Simulation summary

We ran HSE06 on In₄AlAsSb₄ (space group I-4m2, tetragonal) and found that its lattice parameter a is 4.511 angstrom, its unit-cell parameter c is 31.91 angstrom, its volumetric mass density is 5.362 g/cm^3, its ⟨d_NN⟩ is 2.739 angstrom and its mean interatomic distance between arsenic and its 4 nearest neighbouring atoms is 2.689 angstrom.

We ran r2SCAN on Nb3W4Mo (space group P4/mmm) and found that its lattice parameter a is 3.208 angstrom and its unit-cell parameter c is 12.86 angstrom.

When a P substitutional on S (site 2 of 2) in Y₈C₃NS₄ (space group R-3m, rhombohedral) (1 out of 8) is calculated with r2SCAN, the lattice parameter a is 7.410 angstrom, the unit-cell parameter c is 18.94 angstrom, the mean dopant-site bond length (CN = 6) is 2.776 angstrom and the volume change per atom is 0.566 %.

When a Pb substitutional on Al (8-fold site) in RuRh₂Al₃ (space group P4/mmm, tetragonal) (1 out of 12) is calculated with r2SCAN, the lattice parameter a is 3.019 angstrom, the unit-cell parameter c is 8.984 angstrom, the mean dopant-site bond length (CN = 8) is 2.672 angstrom and the volume change per atom is 3.387 %.

We ran PBEsol on a sheet of Hf4S7Se and found that its lattice parameter a is 3.612 angstrom, its b lattice parameter is 12.50 angstrom and its thickness t measured between outermost atomic centres is 3.107 angstrom.

When Ga substituting for Si in Heusler MnCo2Si (space group Fm-3m) (1 in 8) is calculated with r2SCAN, the lattice parameter a is 5.593 angstrom, the mean dopant-site bond length (CN = 8) is 2.468 angstrom and the volume change per atom is 0.509 %.

When MnBi₂S₄ (space group C2/m, monoclinic) is calculated with r2SCAN (remark: not the ground state), the lattice parameter a is 12.71 angstrom, the b lattice parameter is 3.920 angstrom and the unit-cell parameter c is 14.91 angstrom.

When a Pb substitutional on In in MgIn₂SnAs₄ (space group I-42m, tetragonal) (1 out of 10) is calculated with r2SCAN, the lattice parameter a is 6.124 angstrom, the unit-cell parameter c is 12.12 angstrom, the mean dopant-site bond length (CN = 4) is 2.794 angstrom and the volume change per atom is 1.252 %.

We ran r2SCAN on a Ge substitutional on In (site 2 of 2) in In₂Al₃BAs₆ (space group Cm, monoclinic) (1 out of 6) and found that its lattice parameter a is 13.34 angstrom, its b lattice parameter is 4.008 angstrom, its unit-cell parameter c is 11.34 angstrom, its mean dopant-site bond length (CN = 4) is 2.487 angstrom and its volume change per atom is -0.873 %.

We ran PBEsol on Gd₃InO₆ (space group Cmc2₁, orthorhombic) and found that its lattice parameter a is 8.971 angstrom, its b lattice parameter is 11.24 angstrom and its unit-cell parameter c is 5.597 angstrom.

We ran r2SCAN on Y₄GeBiSe₂ (space group P2/m, monoclinic) and found that its lattice parameter a is 7.253 angstrom, its b lattice parameter is 4.210 angstrom and its unit-cell parameter c is 7.355 angstrom.

We ran r2SCAN on a Zn substitutional on Pd (next to 8 Zr) in HfZr₃Pd₂ (space group P4mm, tetragonal) (1 out of 8) and found that its lattice parameter a is 3.291 angstrom, its unit-cell parameter c is 11.03 angstrom, its mean dopant-site bond length (CN = 8) is 2.923 angstrom and its volume change per atom is 0.376 %.

When an Al substitutional on Hg in HgGa₂S₂Se₂ (space group C2, monoclinic) (1 out of 5) is calculated with r2SCAN, the lattice parameter a is 7.945 angstrom, the b lattice parameter is 10.57 angstrom, the unit-cell parameter c is 5.648 angstrom, the mean dopant-site bond length (CN = 4) is 2.367 angstrom and the volume change per atom is -0.125 %.

When Ga₅P₃Sb₂ (space group Imm2, orthorhombic) is calculated with r2SCAN, the lattice parameter a is 4.043 angstrom, the b lattice parameter is 20.30 angstrom and the unit-cell parameter c is 5.691 angstrom.

When an Al substitutional on W in D019 WCo₃ (space group P6₃/mmc, hexagonal) (1 out of 6) is calculated with PBEsol, the lattice parameter a is 5.029 angstrom, the unit-cell parameter c is 4.041 angstrom, the mean dopant-site bond length (CN = 12) is 2.520 angstrom and the volume change per atom is -0.747 %.

We ran r2SCAN on a Re substitutional on Ti in TiRh₃ (space group Pm-3m, cubic) (Re doping level: 12.5%) and found that its lattice parameter a is 3.819 angstrom, its mean dopant-site bond length (CN = 12) is 2.674 angstrom and its volume change per atom is -0.125 %.

In experiments on Ba3CoTa2O9 (P-3m1), a = 5.775, c = 7.091 Å (hexagonal (trigonal) triple perovskite, 300 K, powder XRD). When Ba3CoTa2O9 (space group P-3m1) is calculated with PBEsol, the lattice parameter a is 5.723 angstrom and the unit-cell parameter c is 7.044 angstrom.

We ran r2SCAN on a Cd substitutional on Al in ScInAl₂N₄ (space group C2/m, monoclinic) (1 out of 8) and found that its lattice parameter a is 10.27 angstrom, its b lattice parameter is 3.099 angstrom, its unit-cell parameter c is 5.322 angstrom, its mean dopant-site bond length (CN = 6) is 2.273 angstrom and its volume change per atom is 3.128 %.

We ran r2SCAN on Ca₂NiZn₇ (space group P-4m2, tetragonal) and found that its lattice parameter a is 4.083 angstrom and its unit-cell parameter c is 10.72 angstrom.

Experiment gives AuSn (P63/mmc) a = 4.323, c = 5.523 Å (NiAs (B8) type, powder, X-ray diffraction). When delta-AuSn (space group P6₃/mmc, hexagonal) is calculated with r2SCAN, the lattice parameter a is 4.358 angstrom and the unit-cell parameter c is 5.593 angstrom.

We ran r²SCAN+D3(BJ) on Hf₃Ti₂S₂Se₈ (space group P3m1, trigonal) and found that its lattice parameter a is 3.651 angstrom and its unit-cell parameter c is 30.33 angstrom.

We ran r2SCAN on a Ta substitutional on Ti (14-fold site) in Ti₃NbMn₄ (space group Pmmm, orthorhombic) (1 out of 12) and found that its lattice parameter a is 2.995 angstrom, its b lattice parameter is 4.232 angstrom, its unit-cell parameter c is 8.436 angstrom, its mean dopant-site bond length (CN = 14) is 2.772 angstrom and its volume change per atom is 0.552 %.

When a Fe substitutional on Ni in nickel tantalate (NiTa₂O₆) (space group P4₂/mnm, tetragonal) (1 out of 4) is calculated with PBEsol, the lattice parameter a is 4.738 angstrom, the unit-cell parameter c is 9.003 angstrom, the mean dopant-site bond length (CN = 6) is 2.071 angstrom and the volume change per atom is 0.529 %.

When a Nb substitutional on Ti (site 1 of 3) in Ti₅Pt₅Ge₂Si₃ (space group Imm2, orthorhombic) (1 out of 10) is calculated with r2SCAN, the lattice parameter a is 4.179 angstrom, the b lattice parameter is 20.90 angstrom, the unit-cell parameter c is 5.909 angstrom, the mean dopant-site bond length (CN = 4) is 2.560 angstrom and the volume change per atom is 0.560 %.